DFT results

AuCu3-type YPd3
functional: revPBE+D3
ΔE_f: -0.87 eV atom⁻¹
observed: formation enthalpy = -316 kJ/mol, or -0.819 eV per atom (give or take 0.067, by direct synthesis calorimetry)